Simulation summary

With DFT-r2SCAN, we obtain for the point defect Vac_{In}^{0} in ordered Mg3In0.5Al0.5 (space group P4/mmm) (32-site supercell) an electronic density of states near the Fermi level (within about 0.4 eV) of 0.372 states/eV per atom.

Calculations on a La3CoAl3Sn2(10-10) slab (space group P-62m) (slab thickness = 12.8 Å) with DFT-HSE06 yield a calculated VBM–CBM gap of 0.00 eV.

With DFT-r2SCAN, we obtain for a ScAgTe2(0 0 1) slab (space group P-42_1m) (slab thickness = 9.1 Å) a surface formation energy of 0.31 J/m².

Calculations on a Nb5Cu(1 0 1) slab (space group P4/mmm) (slab thickness = 12.4 Å) with DFT-PBEsol yield a surface formation energy of 2.67 J/m².

Calculations on Ba3In2O6 (space group I4/mmm) with TASK yield a calculated largest Eg near the Fermi energy of 2.095 eV and a calculated energy gap between occupied and unoccupied states of 2.095 eV. When it is measured, the band gap is 2.8 eV (tetragonal, powder).

Calculations on a BaSiF6(1 1 0) slab (space group Fm-3m) (slab thickness = 12.1 Å) with PET-MAD-S 1.6 (machine-learned potential) yield a surface formation energy of 0.52 J/m².

Calculations on Pb substituting for Cu (site 1 of 2) in Cu3AsS4 (space group Pmn21) (1 in 12) with DFT-HSE06 yield a calculated energy gap between occupied and unoccupied states of 0.000 eV.

With DFT-PBEsol, we obtain for MgCoSn (space group P4/nmm) a bulk modulus B0 of 74 GPa.

With DFT-r2SCAN, we obtain for the point defect Ni_{Ru} (site 4 of 5) in Ru5Co7 (space group P3m1) (6.67% Ni-doped) an electronic density of states near the Fermi level (within about 0.4 eV) of 0.942 states/eV per atom, a spin polarization near EF of -26.21 %, a net spin magnetisation per cell of 37.18 μ_B and a largest atomic spin magnetic moment of 1.990 μ_B.

Calculations on a neutral F interstitial in BaCoSe2O8 (space group R-3) (36-atom cell) with DD-RSH-CAM yield a calculated energy gap between occupied and unoccupied states of 4.637 eV, a net spin magnetisation per cell of 10 μ_B and a largest atomic spin magnetic moment of 3.514 μ_B.

Calculations on a Ca2Cu2Ga(0 1 0) slab (space group C2/c) (slab thickness = 11.1 Å) with r²SCAN+D4 yield an electronic density of states near the Fermi level (within about 0.2 eV) of 0.585 states/eV per atom.

Calculations on Sn substituting for Ge in Y5Ge3C (space group P63/mcm) (8.33% Sn) with DFT-PBEsol yield an electronic density of states near the Fermi level (within about 0.4 eV) of 0.557 states/eV per atom.

With SevenNet-l3i5 (machine-learned potential), we obtain for Mg5ZnGe3O12 (space group P1) a Voigt–Reuss–Hill shear modulus of 29.82 GPa, a VRH-averaged elastic modulus E of 81.31 GPa, a Γ-point frequency of the computational cell's topmost phonon branch of 770.4 cm^-1, a Zn2GeO4–Mg2GeO4 mixing energy (R-3 endmembers as reference) of -1.197 meV per atom, a Poisson's ratio (Voigt–Reuss–Hill average) of 0.363 and a polycrystalline longitudinal elastic wave velocity vl of 6.377 km/s.

With DFT-PBEsol, we obtain for Ru2NiPtAl4 (space group Cmmm) an electronic density of states near the Fermi level (within about 0.4 eV) of 0.245 states/eV per atom and a RuPtAl2–RuNiAl2 mixing energy (P4/mmm endmembers as reference) of -1.999 meV per atom.

Calculations on the (110) surface of Sc2PdAu (space group P4/mmm) (9.4 Å film) with HISS (remark: doubtful: it includes the strain energy of another functional's geometry) yield a surface formation energy of 1.25 J/m².

Calculations on Ba2CuNi3P8 (space group P-4m2) with DFT-PBEsol yield a calculated VBM–CBM gap of 0.00 eV.

With BLYP, we obtain for Li4Bi4SeS3 (space group Cm) a calculated VBM–CBM gap of 0.00 eV.

With DFT-PBEsol, we obtain for the point defect As_{S} in braggite PdPt3S4 (substituted fraction x = 1/16) a ΔE_sub of 1.10 eV.

Calculations on the point defect In_{Pt} in moncheite (PtTe2) (substituted fraction x = 1/9) with r²SCAN+rVV10 (remark: doubtful: it relaxed to a cell whose proportions differ from the given one's by over 8%) yield a ΔE_sub of 0.94 eV.

Calculations on an ultrathin sheet of Sc2Se3 (space group R-3m) (layer number N = 1) with sX-LDA yield a calculated minimum direct band gap of 2.825 eV. As measured, bulk Sc2Se3 (Fddd) has a band gap of 2.13 eV.

With DFT-r2SCAN, we obtain for the point defect As_{Se} in ordered SnSe0.25Te0.75 (space group Cmmm) (substituted fraction x = 1/4) a cell parameter a of 8.889 Å, a cell length b of 12.54 Å, a unit-cell edge length c of 4.403 Å, an average bond length at the dopant site (6 nearest neighbors) of 2.948 Å and a ΔV_atom/V_atom of -0.976 %.

Calculations on Al substituting for Co (site 2 of 4) in Co3Cu (space group P-6m2) (16.7% Al) with DFT-PBEsol (remark: doubtful) yield a cell parameter a of 2.515 Å, a unit-cell edge length c of 15.95 Å, an average bond length at the dopant site (12 nearest neighbors) of 2.471 Å and a ΔV_atom/V_atom of 2.862 %.

With DFT-HSE06, we obtain for a (110) film of BaPdGa (about 10 Å thick (on the ordered crystal's own axes), with La for the outermost Ba) an electronic density of states near the Fermi level (within about 0.2 eV) of 0.531 states/eV per atom.

With MVS, we obtain for TlAuSe (space group C2/m) (remark: doubtful: the average over energy may be far from the value at the Fermi level itself, and can even change the other way) an electronic density of states near the Fermi level (within about 0.4 eV) of 0.119 states/eV per atom.

Calculations on a neutral Ge-on-Sn antisite in Sr2SnGe2 (space group P4/mbm) (30-atom cell, from the pure elements) with DFT-r2SCAN (remark: doubtful: the cell's symmetry or starting geometry may have kept it from a lower structure) yield a formation energy of 0.60 eV.

Calculations on Ti2ZnAl3 (space group Cmmm) with PET-MAD-S 1.6 (machine-learned potential) yield a mean atomic volume of 15.4 A^3/atom.

With DFT-PBEsol, we obtain for a (0 0 1) slab of aragonite (CaCO3) (slab thickness = 11.9 Å) a surface formation energy of 0.64 J/m². In experiments on CaCO3 (R-3c), the surface energy is 0.23 J/m² (single crystal, solid-vapour).

Calculations on Ta5Nb2Co6 (space group R-3m) with DFT-PBEsol yield a bulk modulus B0 of 245 GPa.

With PET-OMat-S (machine-learned potential), we obtain for the point defect Ge_{Sn} in MgGa2SnN4 (space group I-42m) (substituted fraction x = 1/4) a ΔE_sub of -0.86 eV.

With r²SCAN+rVV10, we obtain for the (11-20) surface of KHBr2 (space group P63/mmc) (12.8 Å film) an electron affinity (EA) of 1.43 eV.

With r²SCAN+D3(BJ), we obtain for an ultrathin sheet of Bi4Sb2Se4Te5 (space group Cm) (layer number N = 1) a directional harmonic mean hole mass ⟨1/mh*⟩⁻¹ of 0.636 m₀.

With vdW-DF-cx, we obtain for a neutral H interstitial in Ca3Sb2S4Te2 (space group C2/m) (33-atom cell, from the pure elements) (remark: doubtful: it includes the strain energy of another functional's geometry) a formation energy of 1.68 eV.